{"formula": "Al2BiLaO6", "sg": "No. 125", "xc": "PBE+D3", "remark": "doubtful: it includes the strain energy of another functional's geometry", "energy per atom referenced to the I-42m atomic arrangement [meV/atom]": 3.925}
{"formula": "NiCo3Si8", "sg": "No. 65", "case": "-1% uniaxial deformation along [010]", "xc": "GGA-PBEsol", "mean atomic volume [Å³ per atom]": 13}
{"formula": "ZrSiO4", "sg": "P-4m2", "xc": "GGA-PBEsol", "mean atomic volume [Å³ per atom]": 10, "experiment": "ZrSiO4 (I41/amd): volume 10.90 Å³/atom (diffraction)"}
{"formula": "Li2Ag3In3", "sg": "Cm", "xc": "GGA-PBEsol", "remark": "doubtful: the k-mesh, or the interpolation on it, may be too coarse", "density of electronic states g(E) within roughly 0.2 eV on either side of the Fermi level [states/eV per atom]": 0.296}
{"formula": "TlTh2", "sg": "No. 140", "xc": "SevenNet-l3i5 (machine-learned potential)", "remark": "without LO-TO splitting", "highest-frequency Γ mode without LO–TO splitting [cm^-1]": 136}
{"formula": "ferroelectric orthorhombic ZrO2", "xc": "GGA-PBEsol", "remark": "doubtful", "average nearest-neighbor distance ⟨d_NN⟩ [Å]": 2.060, "a-axis length [Å]": 5.247, "b [Å]": 5.039, "unit-cell edge length c [Å]": 5.060, "⟨d⟩ from the Zr site to its 7 NNs [Å]": 2.150, "experiment": "a = 5.26, b = 5.068, c = 5.077 Å (diffraction, on the paper's own axes)"}
{"formula": "Mn3MgF8", "sg": "No. 71", "xc": "MACE-MPA-0 (machine-learned potential)", "shear modulus (VRH average) [GPa]": 29.96, "VRH-averaged elastic modulus E [GPa]": 80.36, "Voigt-Reuss-Hill Poisson ratio ν_VRH": 0.341, "isotropic aggregate V_P [km/s]": 5.939, "v_t (polycrystal) [km/s]": 2.917, "Debye temperature (elastic) [K]": 410.6}
{"formula": "Zn2SiO4", "sg": "No. 122", "case": "biaxial ε_∥ = -0.75%, (001) plane", "xc": "PET-OMat-S (machine-learned potential)", "elastic strain energy [meV/atom]": 0.541, "average in-plane stress (σ_xx + σ_yy)/2 (tensile > 0) [GPa]": -0.950}
{"formula": "Ni4AlLiSe8", "sg": "No. 216", "xc": "revPBE", "density of electronic states g(E) within roughly 0.4 eV on either side of the Fermi level [states/eV per atom]": 0.677}
{"formula": "Sn2CuAuPt4", "sg": "No. 38", "xc": "LDA", "density of electronic states g(E) within roughly 0.2 eV on either side of the Fermi level [states/eV per atom]": 0.356}
{"formula": "Mo2Se3Te", "sg": "No. 156", "case": "-1% uniaxial deformation along [11-20]", "xc": "PBE+D3(BJ)", "mean atomic volume [Å³ per atom]": 21}
{"formula": "LaLuAl2O6", "sg": "P-3m1", "xc": "GGA-PBE", "mass density [g cm⁻³]": 6.079, "average nearest-neighbor distance ⟨d_NN⟩ [Å]": 1.956, "a-axis length [Å]": 3.574}